First-principles data

crystal; symmetry; case; theory; remark; result; expt.
NbMoS3Se; P3m1; -; rev-vdW-DF2; -; cell volume per atom 19.1 Å^3/atom; -
Mg5ZnO6; C2/m; (010) in-plane biaxial strain of -0.75%; SevenNet-l3i5 (machine-learned potential); -; cell volume per atom 9.6 Å^3/atom; -
Ga2AsSb; P3m1; at the lattice parameters of Al2AsSb; GGA-PBE; -; "mean nearest-neighbour distance 2.546 angstrom; ⟨dNN⟩ (Ga site, 4-fold coordination) 2.591 angstrom"; -
trigonal Te; P3121; -; PBEsol+D3; -; cell volume per atom 31.5 Å^3/atom; volume = 33.94 Å³/atom (diffraction)
2H-SiC; -; shear strain of +2.25% between the [1-100] and [0001] directions; MEAM (force field); -; "strain-induced change in total energy 1.710 meV per atom; shear stress 2.369 GPa"; -
Sr2ZrRuO6; P4/mmm; at 10 GPa; r²SCAN; -; maximum atom-resolved spin moment 1.458 μ_B; -
matlockite-type BaFI; -; -; DFT-LDA; -; electron band mass 0.44 m₀; -
Sr4Cl5F3; P-43m; -; GGA-PBEsol; -; cell volume per atom 23.7 Å^3/atom; -
GeSiCSn; P3m1; (0001) in-plane biaxial strain of +0.8%; GGA-PBE; -; calculated electronic band gap 0.00 eV; -
In2SSe2; P-3m1; -; HSE; -; calculated minimum direct energy gap 1.282 eV; -
BiAlO3; R3m; -; revTPSS; -; cell volume per atom 11.1 Å^3/atom; -
K2MgNiF6; P4/mmm; -; PBE+U; -; "length of lattice vector a 4.055 angstrom; unit-cell edge length c 8.104 angstrom"; -
anatase (TiO2); -; -; SevenNet-0 (machine-learned potential); -; cell volume per atom 11.7 Å^3/atom; volume = 11.36 Å³/atom (diffraction)
vacancy-ordered double perovskite Cs2PtCl6; Fm-3m; -; SCAN; -; cell volume per atom 29.9 Å^3/atom; volume = 29.35 Å³/atom (diffraction)
HfZrO4; I41/a; +0.8% [001] uniaxial strain; GGA-PBE; -; electron band mass 0.88 m₀; -
Ag3Cu3Sn2; Pm; +1.6% [001] uniaxial strain; PET-OMat-S (machine-learned potential); -; cell volume per atom 17.2 Å^3/atom; -
Cs2Ag2SiGeO6; C2; -; r²SCAN; -; formation energy per atom -1.67 eV per atom; -
GeP2Se4; I-4m2; -; DFT-LDA; doubtful; density of states within about 0.2 eV of the Fermi energy 0.262 states/eV per atom; -
NiCu2Al; R-3m; -; PET-OMat-S (machine-learned potential); -; "elastic stiffness constant C44 52.99 GPa; Poisson's ratio (Hill) 0.331; vL (polycrystal) 5.379 km s⁻¹; polycrystalline transverse sound velocity 2.706 km s⁻¹; ΘD (elastic) 391.3 K"; -
In4AsN3; P-43m; +0.75% [001] uniaxial strain; DFT-LDA; -; calculated electronic band gap 0.00 eV; -
Rb2CuBiCl6; P-3m1; -; GGA-PBEsol; doubtful; hole effective mass (harmonic mean over directions) 4.259 m₀; -
LaYO3; P3m1; -; GGA-PBE; -; electron band mass 1.03 m₀; -
In3Ga2PAs4; Imm2; +4.5% shear strain between [001] and [010]; GGA-PBE; -; "strain-induced change in total energy 6.486 meV per atom; shear stress 1.727 GPa"; -
Ba2CaTeO6; I4/m; -; HSE; -; calculated minimum direct energy gap 4.805 eV; -
Ga2B2N3As; Pmm2; pressure: 8 GPa; GW (G₀W₀@PBE); -; calculated minimum direct energy gap 1.492 eV; -
w-AlN; -; -; PW91; -; "vL (polycrystal) 10.58 km s⁻¹; polycrystalline transverse sound velocity 6.183 km s⁻¹; ΘD (elastic) 928.7 K"; longitudinal speed of sound = 10.72 km/s (typical polycrystalline ceramic, density 3.23 g/cm3), transverse speed of sound = 6333 m/s (wurtzite), Debye temperature = 1000 K (calorimetric, Debye fit to Cp over wide temperature range)
MnCoV4O12; C2; -; r²SCAN; -; maximum atom-resolved spin moment 4.430 μ_B; -
In2AlP3; I-4m2; -; GGA-PBE; -; "elastic stiffness constant C13 50.86 GPa; elastic stiffness constant C33 97.26 GPa; elastic stiffness constant C44 46.29 GPa"; -
GeSi4C4Sn; P3m1; (10-10) in-plane biaxial strain of -1%; r²SCAN; -; cell volume per atom 13.0 Å^3/atom; -
MnNiAsBr; P3m1; -; revPBE; -; "density of states within about 0.2 eV of the Fermi energy 0.486 states/eV per atom; Fermi velocity averaged over the Fermi surface 2.782 10⁵ m/s; spin polarization near EF 60.74 %; maximum atom-resolved spin moment 3.359 μ_B"; -
MgZnO2; R-3m; -; DFT-LDA; -; "length of lattice vector a 2.973 angstrom; unit-cell edge length c 14.45 angstrom; density ρ 5.481 g/cm3; mean nearest-neighbour distance 2.087 angstrom"; -
La2Lu2N3F3; Pm; -; HSE06@PBE; -; calculated minimum direct energy gap 3.258 eV; -